DFT results

According to r²SCAN+U, LaCrO3 (space group Pnma) has a theoretical minimum direct band gap of 2.95 eV. Experiment gives LaCrO3 (Pnma) an optical gap of 3.4 eV (orthorhombic, optical measurement).
At the HSE06+D3 level, B2 Bi2 O7 Zn1 (space group No. 113) shows a theoretical minimum direct band gap of 3.68 eV, a theoretical SOC-corrected band gap of 3.30 eV, a crystal density of 7.60 g/cm³ and an energy relative to the most stable decomposition products of -6 meV atom⁻¹. In the lab, B2 Bi2 O7 Zn1 (orthorhombic, Pba2) shows a density of 7.036 g/cm³ (single crystal). In the lab, B2 Bi2 O7 Zn1 (phase not stated) shows a band gap of 3.03 eV.
At the HSE06 level, alpha-ZnCl2 shows a theoretical minimum direct band gap of 5.70 eV, a crystal density of 2.61 g/cm³ and an energy relative to the most stable decomposition products of -819 meV atom⁻¹. Experimentally, it has a density of 2.91 g/cm³ (α).
According to HSE06, La1 Li1 O6 Sr1 Te1 (space group No. 7) has a theoretical minimum direct band gap of 5.61 eV and a theoretical SOC-corrected band gap of 5.48 eV.
At the HSE06 level, Bi1 Na6 O8 Ta1 (space group No. 3) shows a theoretical minimum direct band gap of 3.63 eV, a crystal density of 5.38 g/cm³ and an energy relative to the most stable decomposition products of 10 meV atom⁻¹.
At the HSE06 level, Al4 Cl3 P1 S3 (space group No. 166) shows a theoretical minimum direct band gap of 3.15 eV.
According to HSE06, Sn6SiO8 (space group F-43m) has a theoretical minimum direct band gap of 2.56 eV and a theoretical SOC-corrected band gap of 2.20 eV.
According to HSE06, olivine-type CaYGaO4 (space group No. 62) has a theoretical minimum direct band gap of 5.13 eV, a crystal density of 4.30 g/cm³ and an energy relative to the most stable decomposition products of 33 meV atom⁻¹.
According to HSE06, Al2 Te3 (space group No. 9) has a theoretical minimum direct band gap of 2.25 eV and a theoretical SOC-corrected band gap of 1.99 eV. In experiments on Al2 Te3 (phase not stated), the band gap is 2.4 eV. In experiments on Al2 Te3 (wurtzite, P63mc), the optical gap is 2.2 eV (300 K).
According to HSE06, Ca3 O4 Pb1 (space group No. 139) has a theoretical minimum direct band gap of 2.50 eV, a theoretical SOC-corrected band gap of 1.48 eV, a crystal density of 5.45 g/cm³ and an energy relative to the most stable decomposition products of 99 meV atom⁻¹.
According to HSE06, Ba3 Bi1 O5 (space group No. 2) has a theoretical minimum direct band gap of 1.57 eV and a theoretical SOC-corrected band gap of 1.50 eV.
At the HSE06 level, LiHCO3 (space group No. 14) shows a theoretical minimum direct band gap of 7.84 eV.
At the HSE06+D3 level, Be1 Te2 Zn1 (space group No. 33) shows a theoretical minimum direct band gap of 2.66 eV, a theoretical SOC-corrected band gap of 2.34 eV, a crystal density of 5.66 g/cm³ and an energy relative to the most stable decomposition products of 13 meV atom⁻¹.
At the HSE06 level, Al1 Be1 Li1 Mg1 Te4 (space group No. 82) shows a theoretical minimum direct band gap of 2.98 eV and a theoretical SOC-corrected band gap of 2.71 eV.
According to HSE06, MnBe2P2 (space group P-4m2) has a theoretical minimum direct band gap of 1.63 eV.
At the HSE06+D3 level, monoclinic GaTe (space group No. 12) shows a theoretical minimum direct band gap of 1.57 eV, a theoretical SOC-corrected band gap of 1.46 eV, a crystal density of 5.74 g/cm³ and an energy relative to the most stable decomposition products of -67 meV atom⁻¹. When it is measured, the band gap is 1.8 eV (layered, 0 K), the band gap is 1.66 eV (298 K) and the density is 5.44 g/cm³ (monoclinic).
According to HSE06, Hg2 O7 Ta2 (space group No. 74) has a theoretical minimum direct band gap of 2.01 eV and a theoretical SOC-corrected band gap of 1.98 eV. Measurements on Hg2 O7 Ta2 (Fd-3m) find a band gap of 1.8 eV.
At the HSE06 level, Cs2 F6 Na1 Tl1 (space group No. 225) shows a theoretical minimum direct band gap of 5.72 eV and a theoretical SOC-corrected band gap of 5.70 eV.
At the HSE06 level, Al2 Ge1 Mg1 Te3 Zn1 (space group No. 26) shows a theoretical minimum direct band gap of 1.97 eV, a crystal density of 4.30 g/cm³ and an energy relative to the most stable decomposition products of 20 meV atom⁻¹.
At the HSE06 level, Cs2 Hg1 O2 (space group No. 139) shows a theoretical minimum direct band gap of 3.58 eV.
According to HSE06, Cu3 P1 Se4 (space group No. 31) has a theoretical minimum direct band gap of 1.08 eV and a theoretical SOC-corrected band gap of 1.03 eV. When it is measured, the band gap is 1.4 eV (powder, 295 K, diffuse reflectance).
At the r²SCAN+rVV10 level, ordered GeSe0.5S0.5 (space group No. 160) shows a theoretical minimum direct band gap of 0.54 eV. Experimentally, GeSe0.5S0.5 (alloy, Pnma) has a smallest direct gap of 1.38 eV (polarised absorption and photoreflectance).
According to HSE06, HgCl2 (space group P42/mnm) has a theoretical minimum direct band gap of 3.96 eV. In the lab, HgCl2 (Pnma) shows a band gap of 4.4 eV.
At the HSE06 level, Si9O2N6 (space group P21) shows a theoretical minimum direct band gap of 3.06 eV.